SnPtS2Te2 (Cm) by GGA-PBE (remark: doubtful: it includes the strain energy of another functional's geometry) → formation energy -0.26 eV/atom
2H-WTe2 (P63/mmc) by HSE → calculated band gap 1.20 eV [observed: WTe2 (6-layer polytype, Pmn21): band gap = 0.03 eV (film, doped, 2 layers, 10 K, ARPES)]
Ba2NbTiO6 (P4/mmm) by MS2 → density of states within about 0.2 eV of the Fermi energy 0.202 states/eV per atom
B2 CoFe (Pm-3m) by PW91 → formation energy -0.09 eV/atom